- orthorhombic ordered Ge0.5Si0.5O2 (No. 31), (100) facet, slab thickness = 4.2 Å: HSE06@PBE theoretical minimum direct band gap 2.076 eV
- tetragonal SiO2 (silicon(IV) oxide) (No. 82), (110) facet, slab thickness = 18.8 Å: DFT (LDA) theoretical minimum direct band gap 3.688 eV [lab value: bulk SiO2 (P42/mnm): optical gap = 8.75 eV (single crystal, 290 K, optical absorption threshold)]
- Si2GeSn (P3m1), (11-20) surface, 8.1 Å film, hydrogen-capped: DFT (PBEsol) theoretical minimum direct band gap 1.801 eV
- orthorhombic Mg3NiC4 (No. 71), (010) facet, slab thickness = 4.3 Å: DFT (PBE) theoretical minimum direct band gap 0.675 eV
- rhombohedral BiSbSTe2 (No. 160), nanosheet, 2 monolayers: PBE0@PBE theoretical minimum direct band gap 1.397 eV
- trigonal Sn2GeSeTe2 (No. 156), (11-20) facet, slab thickness = 8.5 Å: HSE06@PBE theoretical minimum direct band gap 1.011 eV
- hexagonal lanthanum sesquioxide, (0001) facet, slab thickness = 6.2 Å: DFT (PBE) theoretical minimum direct band gap 3.957 eV [lab value: La2O3 (C-form, Ia-3): optical gap = 5.6 eV (film, onset of strong absorption, UV absorption edge)]
- InSb (indium monoantimonide), slab cut parallel to the (10-10) plane, ca. 12 Å thick, outermost antimony exchanged for phosphorus: PBE+D3 theoretical minimum direct band gap 0.421 eV
- orthorhombic ordered W0.5Mo0.5Se2 (No. 51): optB88-vdW theoretical minimum direct band gap 1.148 eV [lab value: W0.5Mo0.5Se2 (alloy, P63/mmc): smallest direct gap = 1.56 eV (optical absorption at room temperature)]
- WZ indium monophosphide, (10-10) facet, slab thickness = 14.2 Å: RPBE+D3 theoretical minimum direct band gap 1.155 eV [lab value: InP (P63mc): band gap = 1.42 eV (nanostructure, 300 K, photoluminescence)]
- Nowotny–Juza lithium zinc nitride, (110) facet, slab thickness = 8.6 Å: HSE06@PBE theoretical minimum direct band gap 1.653 eV [lab value: bulk LiZnN (F-43m): band gap = 1.98 eV (photoacoustic spectroscopy)]
- Zn3S2Se (Imm2), (100) surface, 3.8 Å film: DFT (LDA) theoretical minimum direct band gap 2.635 eV
- tetragonal In3PAs2 (No. 119), (100) facet, slab thickness = 8.5 Å: hybrid DFT (HSE06) theoretical minimum direct band gap 1.617 eV [lab value: bulk In3PAs2 (alloy, F-43m): band gap = 0.7 eV (0 K, transmission edge and photoluminescence)]
- SrPbF4 (R-3m), (11-20) surface, 8.4 Å film: HSE06@PBE theoretical minimum direct band gap 6.274 eV
- cubic sodium tetrathioantimonate, (001) facet, slab thickness = 17.8 Å: HSE06@PBE theoretical minimum direct band gap 3.098 eV
- chalcopyrite AISe (No. 122), (110) facet, slab thickness = 4.3 Å: HSEsol theoretical minimum direct band gap 2.859 eV [lab value: bulk AgInSe2 (chalcopyrite, I-42d): band gap = 1.24 eV (300 K)]
- GaAl5N6 (P31m), (10-10) surface, 14.1 Å film: PBE0@PBE theoretical minimum direct band gap 4.870 eV
- monoclinic GaAlS3 (No. 12), (001) facet, slab thickness = 20.6 Å: HSE06@PBE theoretical minimum direct band gap 2.470 eV
- corundum-type diindium trioxide (No. 167), (0001) facet, slab thickness = 9.7 Å: hybrid DFT (HSE06) theoretical minimum direct band gap 2.874 eV [lab value: bulk In2O3 (bixbyite, Ia-3): band gap = 2.9 eV]
- tetragonal ordered AgIn0.5Ga0.5Se2 (No. 82), (100) facet, slab thickness = 6.0 Å: PBE+D3 theoretical minimum direct band gap 0.801 eV [lab value: bulk AgIn0.5Ga0.5Se2 (alloy, I-42d): band gap = 1.4 eV (optical transmission edge)]
- HfSiO4 (I41/amd), (110) surface, 7.0 Å film: DFT (PBEsol) theoretical minimum direct band gap 4.307 eV
- rhombohedral MgGeBr6 (No. 146), nanosheet, 2 monolayers: hybrid DFT (HSE06) theoretical minimum direct band gap 2.590 eV
- BC8 elemental silicon, (001) facet, H-passivated thin film, t = 6.7 Å: rev-vdW-DF2 theoretical minimum direct band gap 1.304 eV [lab value: bulk Si (BC8, Ia-3): band gap = 0.03 eV (direct)]
- MgZnO2 (P3m1), (11-20) surface, 4.9 Å film: revPBE theoretical minimum direct band gap 2.328 eV [lab value: MgZnO2 (alloy, P63mc): band gap = 4.5 eV (film)]
- tetragonal Sc2AlN3 (No. 139), (001) facet, slab thickness = 13.1 Å: DFT (r2SCAN) theoretical minimum direct band gap 0.538 eV
- orthorhombic P2Te3 (No. 62), (010) facet, slab thickness = 3.8 Å: DFT (LDA) theoretical minimum direct band gap 1.236 eV
- trigonal Hf2ZrSe6 (No. 162), nanosheet, 3 monolayers: PBE0@PBE theoretical minimum direct band gap 2.723 eV
- cubic diamond (carbon), (111) facet, H-passivated thin film, t = 14.4 Å: HSE06@PBE theoretical minimum direct band gap 3.323 eV [lab value: bulk C (diamond, Fd-3m): smallest direct gap = 7.02 eV (single crystal, 295 K, type IIb, optical)]
- triclinic PdPtTe4O10 (No. 2): hybrid DFT (HSE06) theoretical minimum direct band gap 2.067 eV
- hexagonal LiCuS (No. 194), (11-20) facet, slab thickness = 9.7 Å: B3LYP theoretical minimum direct band gap 3.967 eV
- K4ZnP2 (R-3m): DFT (PBEsol) theoretical minimum direct band gap 1.069 eV
- Ga2AlAs2Sb (Pmn21), (100) surface, 4.1 Å film: HSE06@PBE theoretical minimum direct band gap 2.247 eV